DFT results

NaHf6TaC6Bi2 in P-3m1
functional: r²SCAN
atomic volume: 15.3 A^3/atom

Au12As in R-3
functional: r²SCAN
atomic volume: 17.7 A^3/atom

YBiO in P4/nmm
functional: r²SCAN
atomic volume: 21.6 A^3/atom

Co5Ga4Te2 in R-3m
functional: r²SCAN
atomic volume: 15.5 A^3/atom

Cs4SnTe3Se in Pnma
functional: r²SCAN
atomic volume: 51.4 A^3/atom

Cs4ZnSe4 in P21/m
functional: r²SCAN+rVV10
atomic volume: 39.5 A^3/atom

Al2WO6 in Pbcn
functional: r²SCAN+U
atomic volume: 9.5 A^3/atom

(VO)2(SO4)2·H2O in P-1
functional: r²SCAN+U+rVV10
atomic volume: 12.3 A^3/atom

Ba4Ge5Si3O20 in P1
functional: HSE
atomic volume: 16.2 A^3/atom

YAgTe2 in P-421m
functional: r²SCAN+rVV10
atomic volume: 29.4 A^3/atom

TaNb2GeC2 in P63/mmc, without spin polarization
functional: r²SCAN
atomic volume: 13.2 A^3/atom

Ba2Ir in P63/mmc
functional: r²SCAN+rVV10
atomic volume: 42.2 A^3/atom

MnB2 in P6/mmm
functional: GGA-PBEsol
atomic volume: 7.4 A^3/atom
measured: volume 7.92 Å³/atom (diffraction)

Sm3Al3V2O12 in Ia-3d
functional: r²SCAN
atomic volume: 11.7 A^3/atom

HfTi2O6 in Pm, without spin polarization
functional: r²SCAN
atomic volume: 11.4 A^3/atom

CoCu3Be8 in R3m
functional: r²SCAN
atomic volume: 8.7 A^3/atom

CaIn2S4 in Cccm
functional: r²SCAN+rVV10
atomic volume: 23.9 A^3/atom
measured: CaIn2S4 (Fd-3m): volume 22.33 Å³/atom (diffraction)

CdSnF4 in Pnna
functional: GGA-PBEsol
atomic volume: 15.1 A^3/atom

NiAl4GeO9 in Cc
functional: r²SCAN+U
atomic volume: 8.8 A^3/atom

YWC2 in Pnma
functional: r²SCAN
atomic volume: 13.0 A^3/atom

ReIr in Pmma
functional: r²SCAN
atomic volume: 14.3 A^3/atom

MnGa2O4 in R-3
functional: r²SCAN+U
atomic volume: 13.8 A^3/atom

EuNi2As2 in P4/nmm
functional: r²SCAN
atomic volume: 16.6 A^3/atom

Mo2O5 in C2/m
functional: r²SCAN+U
atomic volume: 13.8 A^3/atom